Computed values

tetragonal As₂O₅ by r²SCAN+rVV10 => theoretical density 4.49 g/cm^3, energy relative to competing phases -153 meV per atom, E_coh 4.17 eV per atom [experiment: As2O5 (P212121): cohesive energy 4.32 eV per atom; As2O5 (phase not stated): density 4.32 g/cm³ (amorphous powder)]
(100)-oriented BiPt₂Sb surface (space group Pbcm) by RPA, on RPBE's structures => H adsorption energy (RPA) -0.10 eV
P₉Sb₂ (space group C2/c) by the study of doping limits (r²SCAN+rVV10, against HSE06's band edges) => n-type Fermi-level pinning position below the conduction band edge -0.04 eV
LiZnAsO4 (space group R3) by r²SCAN => net magnetic moment μ 0.00 μ_B/atom
β-Mg₂O₇V₂ by DD-RSH-CAM => calculated energy by which the lowest direct gap exceeds the band gap with the DD-RSH-CAM functional 0.02 eV
Cs2InGaF6 (space group R-3m), (0001) surface, another cut by r²SCAN+rVV10 (remark: may be polar) => surface energy 0.30 J/m2
AlCuRb₂Te₄Zn (space group I222) by r²SCAN+rVV10 => net magnetic moment μ 0.00 μ_B/atom
Mn₄O₁₇Sb₈ (space group P1) by a learned potential, on a structure that the potential relaxed and DFT didn't => equilibrium volume V0 from ML force field relaxation only (no DFT relaxation) 15.33 Å3/atom, E_f (MLIP energy and geometry, not DFT-relaxed) -1.642 eV per atom, ΔE_MLIP vs. competing phases (MLIP-relaxed, not DFT-relaxed) 61 meV per atom
perovskite CaFeO₃ (space group Pnma) by r²SCAN+U => modulus of rigidity 89 GPa, Young's modulus 227 GPa
Mo₃S₁₄Ta₄ (space group R3) by r²SCAN => volume 19.7 Å3/atom
Cd₃Cs₂S₄ (space group Ibam) by an optimally tuned hybrid (PBE-based) => tuned SR EXX fraction 30.0 %, mean-square spread of the Wannier orbital chosen for optimal tuning 2.70 Å²
Bi17W3O34 (space group P1) by r²SCAN+U => volume 16.2 Å3/atom
Ni2Pt (space group P4/mmm) by r²SCAN (remark: the magnetic order is undecided) => net magnetic moment μ 0.61 μ_B/atom
FeLiO₆Sm₂ (space group P2₁/c) by r²SCAN+U => bulk modulus B0 124 GPa
Bi₃Pd (space group P-1), NSP calculation by r²SCAN => ΔEf -0.10 eV per atom
CaMnO₂ (space group R-3m) by r²SCAN+U => net magnetic moment μ 0.00 μ_B/atom
AlBaLaO₆Ti (space group P4mm) by r²SCAN => bulk modulus B0 190 GPa
NaBeN (space group Cmce) by r²SCANh => net magnetic moment μ 0.00 μ_B/atom
O₁₁Zr₆ (space group Pmm2) by a fit to the RPA's screening (on r²SCAN's bands) => inverse screening length 1.42 Å⁻¹
Al₃Gd₄O₁₆Ta₂Tl (space group C2/c) by HSE => calculated direct gap Eg^dir 4.50 eV
Pt₈Ru₈Sc₁₅V (space group F-43m) by r²SCAN (remark: the magnetic order is undecided) => largest atom-resolved magnetic moment 1.83 μ_B, volume magnetization μ0M 0.00 T, abs((N_↑ − N_↓)/(N_↑ + N_↓)) at EF 0.00 %, energy change from FM to the most stable non-FM ordering -2 meV per magnetic atom
Co3Ge (space group Fm-3m) by r²SCAN => modulus of rigidity 81 GPa, Young's modulus 215 GPa
GeB31P32 (space group P-43m) by r²SCAN+rVV10 => bulk modulus B0 168 GPa
O₃W (space group P-42₁m) by r²SCAN+U => modulus of rigidity 71 GPa, Young's modulus 184 GPa
AsMn₂ (space group Pm) by r²SCAN => calculated bandgap energy 0.00 eV
LiO₂Ti₃ (space group P6₃/mmc) by r²SCAN => bulk modulus B0 132 GPa
Y2Be2SiO7 (space group P21), site: Y1 by PBEsol ΔSCF, scaled to measurement => estimated position of the lowest-energy 4f–5d absorption of trivalent cerium 3.11 eV
Al₁₃Ga₈Li₈Mg₂N₃₁SiSr₈ (space group P1) by r²SCAN => modulus of rigidity 83 GPa, Young's modulus 203 GPa
As₇GeSi₈V₈ (space group P4mm) by r²SCAN => theoretical density 5.97 g/cm^3, energy relative to competing phases 27 meV per atom, E_coh 4.54 eV per atom, D(EF) 0.28 per eV per atom
FePd₆ (space group C2/m), neutral iron monovacancy (V_Fe), Fe-rich limit by r²SCAN => E_f 1.99 eV
LaInAsN (space group P63mc), elements: metals by HSE => lowest energy change on exchanging the positions of two dissimilar atoms 2.94 eV
AuCu₁₁La₁₂O₃₆ (space group P-1) by r²SCAN => calculated bandgap energy 0.00 eV